Task: estimate the r2SCAN result for Ba$_{2}$ThZrO$_{6}$ (No. 14).
Answer: average volume per atom 17 Å3/atom

Q: What does r2SCAN give for Au$_{3}$Ti$_{8}$N$_{6}$ (No. 166)?
A: The average volume per atom is 12 Å3/atom.

Task: estimate the r2SCAN result for Ac$_{3}$AlSe$_{6}$ (No. 36).
Answer: ΔH$_{f}$ -2.1 eV/atom

Q: What does r²SCAN+rVV10 give for Ba3Ca2As3 (P63/mcm) (remark: the magnetic order is undecided)?
A: The net spin moment is 0.1 μB/atom.

Q: What does r2SCAN give for Au3AsS3 (R3c)?
A: The net spin moment is 0.0 μB/atom.

Task: estimate the r2SCAN result for the (20-21) surface of TaNb3N4 (P-6).
Answer: surface energy 2.5 J m-2

Q: What does r2SCAN give for the Pt$_{3}$Te$_{8}$ (01$\bar{1}$2) surface (No. 164) (remark: perhaps lowered by a distortion)?
A: The surface energy is 0.3 J m-2.

Task: estimate the r²SCAN+rVV10 result for Mg$_{30}$HgZnSe$_{31}$ (No. 99).
Answer: average volume per atom 20 Å3/atom

Task: estimate the r²SCAN+U result for Ho$_{2}$Mn$_{2}$O$_{7}$ (No. 4).
Answer: incompressibility 191 GPa

Task: estimate the r2SCAN result for dinickel germanide (Ni$_{2}$Ge) (No. 12) (remark: the magnetic order is undecided).
Answer: maximum local moment m$_{max}$ 0.16 μ_B, saturation magnetization 0.05 T, abs(P(E$_{F}$)) 0.00 % and FM stabilisation energy against the most favourable competing order 1.8 meV per magnetic atom

Task: estimate the r2SCAN result for Cs$_{2}$Cu$_{3}$GaS$_{4}$ (No. 72).
Answer: ΔH$_{f}$ -0.8 eV/atom

Q: What does r2SCAN give for a neutral O vacancy in Mg3ZnO4 (Pm-3m) (O-rich)?
A: The formation energy E$_{f}$ is 6.1 eV.

Task: estimate the r²SCAN, from the Fermi surface result for Y$_{3}$Ni$_{2}$Cu$_{9}$ (No. 71).
Answer: direction-averaged plasma frequency 3.75 eV

Task: estimate the RPBE result for the (010) surface of YTh2GeSi4 (Amm2).
Answer: RPBE-calculated adsorption energy E$_{ads}$ for NH -0.33 eV, RPBE-calculated adsorption energy E$_{ads}$ for NH$_{2}$ -1.11 eV and DFT-RPBE adsorption energy of NH relative to that of NH$_{2}$ 0.78 eV

Q: What does r²SCAN+rVV10 give for the Zn$_{26}$SnTe$_{27}$ (11$\bar{2}$0) surface (No. 156)?
A: The surface energy is 0.4 J m-2.

Q: What does r2SCAN give for Pt$_{2}$Zn (No. 139)?
A: The average volume per atom is 15 Å3/atom.

Q: What does PBEsol give for CsSc9Se12 (P31m)?
A: The ρ is 4.34 g/cm^3, the formation energy ΔE$_{cp}$ relative to the most competing phases is 44 meV per atom and the density of states at the Fermi level is 0.30 per eV per atom.

Q: What does r²SCAN+rVV10 give for the ZnIn$_{2}$SnSb$_{4}$ (102) surface (No. 121)?
A: The ionization potential (IP) is 4.7 eV.

Q: What does r²SCAN+rVV10 give for WMoSe2S2 (P-6m2)?
A: The ΔH$_{f}$ is -0.8 eV/atom.

Task: estimate the r2SCAN result for the Hf$_{32}$O$_{15}$N$_{32}$ (1$\bar{1}$1) surface (No. 1).
Answer: surface energy 1.5 J m-2

Q: What does r2SCAN give for the (10-11) surface of Fe4AlSi3 (R3)?
A: The surface energy is 2.0 J m-2.

Task: estimate the r2SCAN result for titanium mononitride (TiN) (No. 194).
Answer: ΔH$_{f}$ -1.9 eV/atom
Experimentally, TiN (fcc, Fm-3m) has a formation enthalpy of -338 kJ/mol, or -1.752 eV/atom.

Task: estimate the r2SCAN result for V$_{13}$S$_{24}$ (No. 12).
Answer: modulus of elasticity in shear 30 GPa and Young modulus 74 GPa

Q: What does HSE06 give for barium zincate (BaZnO$_{2}$) (No. 152)?
A: The average volume per atom is 17 Å3/atom.
When it is measured, the volume is 17.00 Å³/atom (diffraction).

Task: estimate the r2SCAN result for Cu5AlS4 (I-4).
Answer: ΔH$_{f}$ -0.4 eV/atom

Q: What does r²SCAN+U give for Fe$_{2}$GaV$_{3}$O$_{12}$ (No. 63)?
A: The calculated bandgap energy is 2.6 eV.

Q: What does r2SCAN give for ScMnSi (Pnma)?
A: The mean formation energy of a set of vacancies is 2.10 eV.

Q: What does HSE06 give for magnesium tantalate (MgTa$_{2}$O$_{6}$) (No. 162)?
A: The average volume per atom is 12 Å3/atom.
Measurements on MgTa2O6 (P42/mnm) find a volume of 11.38 Å³/atom (diffraction).

Task: estimate the HSE06 result for LuInF$_{6}$ (No. 148).
Answer: calculated bandgap energy 7.9 eV

Q: What does r²SCAN+rVV10 give for the La$_{5}$Bi$_{3}$ (10$\bar{1}$0) surface (No. 193)?
A: The work function φ is 3.5 eV.

Task: estimate the HSE06 result for MgBeAl$_{2}$Si$_{2}$N$_{6}$ (No. 1).
Answer: calculated bandgap energy 6.0 eV

Q: What does DD-r²SCANH with spin-orbit coupling give for Ag$_{3}$VTe$_{4}$ (No. 215)?
A: The energy by which the lowest direct gap exceeds the band gap with the DD-r2SCANH functional is 0.23 eV.